Calculated properties

Q: What does WC give for Mg3SnSTe3 (Cm)?
A: The calculated energy gap is 0.23 eV.

Task: estimate the r2SCAN result for the (110) surface of YAg2Al2 (P4/nmm) (8.5 Å film).
Answer: calculated energy gap 0.00 eV

Q: What does HSE12s give for the (010) surface of HgTl2SnI4 (C2/m) (11.6 Å film)?
A: The calculated energy gap is 2.31 eV.

Task: estimate the HSE06 result for a (100) film of CaNi2Ga2 (about 8 Å thick).
Answer: calculated energy gap 0.00 eV

Task: estimate the HSE06 result for ordered Ta0.5Nb0.5NiSi2 (P4mm).
Answer: calculated energy gap 0.00 eV

Q: What does optB88-vdW give for Hf2VN2 (C2/m)?
A: The calculated energy gap is 0.00 eV.

Task: estimate the HSE06 result for a Zr5Zn4Ga(110) slab (P4/mmm) (4.4 Å thick).
Answer: calculated energy gap 0.00 eV

Task: estimate the HSEsol result for the (110) surface of VIr2Zn (P4/mmm) (9.9 Å film).
Answer: calculated energy gap 0.00 eV

Task: estimate the HSEsol result for YPt2Al (R-3m).
Answer: calculated energy gap 0.00 eV

Experimentally, bulk Sr2V2O7 (P-1) has a band gap of 2.97 eV (powder, UV-visible absorption edge).
Task: estimate the HISS+SOC result for the (110) surface of Sr2V2O7 (C2/m) (5.9 Å film).
Answer: calculated energy gap 5.74 eV

Task: estimate the r2SCAN result for VNi2Te3 (P21/m).
Answer: calculated energy gap 0.00 eV

Task: estimate the PBEsol result for IrWO4 (I41md).
Answer: calculated energy gap 0.00 eV

Task: estimate the TPSS result for SrS6 (C2/c).
Answer: calculated energy gap 1.83 eV

Q: What does HSE12s give for a film with its surfaces parallel to the (101) planes of Ti3RuZn2 (slab thickness ca. 9 Å, Miller indices {310} in the underlying cubic lattice, Hf substitution at the outermost Ti positions)?
A: The calculated energy gap is 0.00 eV.

Task: estimate the HSE06 result for BaSrSH2 (C2/m).
Answer: calculated energy gap 2.86 eV

Q: What does HISS+SOC give for a ScTlGeBr6(11-20) slab (P312) (3.5 Å thick)?
A: The calculated energy gap is 3.75 eV.

Experiment gives Cu2O (phase not stated) a band gap of 2.0 eV (direct, p-type, approximate value).
Task: estimate the HSE06 result for the (101) facet of Cu2O (cuprous oxide) (P43212) (3.5 Å thick) (remark: doubtful: the cells may differ in a second way, such as a distortion that only some of them made, so their differences needn't come from the stated change).
Answer: calculated energy gap 0.00 eV

Task: estimate the HSE06+D3(BJ) result for NbTeS (P2/m).
Answer: calculated energy gap 0.00 eV

Q: What does HISS give for Sr2CdSb2 (Cmc21)?
A: The calculated energy gap is 1.43 eV.

In experiments on bulk Cu2FeSnS4 (tetragonal stannite, I-42m), the band gap is 1.32 eV (powder, UV-Vis-NIR absorption).
Q: What does LDA give for the (100) surface of Cu2FeSnS4 (I-42m) (8.1 Å film) (remark: not the ground state)?
A: The calculated energy gap is 0.00 eV.

Q: What does r²SCAN+D3(BJ)-ATM give for the (100) surface of RbSnCl3 (P21/m) (5.5 Å film)?
A: The calculated energy gap is 3.89 eV.

Task: estimate the HSE06 result for Sr4RhAg2 (C2/m).
Answer: calculated energy gap 0.00 eV

Task: estimate the PBEsol+DMFT result for a layered LiMoO2(10-10) slab (R-3m) (5.6 Å thick).
Answer: calculated energy gap 0.00 eV

Task: estimate the HSE03 result for a Sc4Pd2NiZn(11-20) slab (R-3m) (4.6 Å thick).
Answer: calculated energy gap 0.00 eV

Q: What does HSE06 give for an YTi2Co3(110) slab (P4/mmm) (4.2 Å thick)?
A: The calculated energy gap is 0.00 eV.

Task: estimate the HISS result for CaPdSeO6 (P312).
Answer: calculated energy gap 4.53 eV

Task: estimate the r²SCAN+D3(BJ) result for a two-dimensional crystal of TaMoS3Se (Cm) (2 layers thick).
Answer: calculated energy gap 0.00 eV

Task: estimate the HSE06 result for the (010) surface of InGaAlP3 (Cc) (5.9 Å film).
Answer: calculated energy gap 1.34 eV

Q: What does r2SCAN give for the (11-20) surface of Ru2PtNi (R3m) (5.3 Å film)?
A: The calculated energy gap is 0.00 eV.

Task: estimate the HSE06 result for a film with its surfaces parallel to the (10-11) planes of Pt2PdIn4 (≈7-Å-thick layer, indices in the ordered crystal's lattice basis).
Answer: calculated energy gap 0.00 eV

Task: estimate the r²SCAN+D3(BJ) result for CsIF (I4/mmm).
Answer: calculated energy gap 2.13 eV

Q: What does HSE06 give for LaCuNiGe2 (P4/nmm)?
A: The calculated energy gap is 0.00 eV.